At the r²SCANh level, Cu3Bi6S10I in Pnma (r2SCAN-optimized structure) shows a theoretical E_g^dir of 1.32 eV.
According to MACE-MPA-0 (a learned potential that was trained on PBE), at its own relaxed structure and not DFT's, niobium pentafluoride (NbF5) in C2/m has an average volume per atom of 18 Å^3/atom. When it is measured, the volume is 14.72 Å³/atom (diffraction).
According to DFT (r2SCAN), witherite (barium carbonate) has a theoretical E_g^dir of 5.00 eV.
At the revPBE+D3 level, Sn2K2S5 in C2/c shows an average volume per atom of 26 Å^3/atom.
According to HSE06, corrected for spin-orbit coupling, cesium iodate (CsIO3) in R3m has a formation enthalpy of -0.9 eV atom⁻¹. Experiment gives CsIO3 (phase not stated) a formation enthalpy of -525.9 kJ/mol (298 K).
At the r²SCAN0 level, SnGa4S7 in Pc (r2SCAN-optimized structure) shows a theoretical band-gap energy of 4.2 eV. Experimentally, it has a band gap of 3.1 eV.
According to r²SCAN+rVV10, CaZn2P2 in P-3m1 has a unit cell dimension a of 4.000 Å and a c lattice constant of 6.780 Å. As measured, it has a = 4.038, c = 6.836 Å (trigonal P-3m1 Zintl phase, powder X-ray diffraction refinement).
According to PBE+D3, calcium gallate (CaGa2O4) in Pna2_1 has an average volume per atom of 13 Å^3/atom. Experiment gives it a volume of 12.69 Å³/atom (diffraction).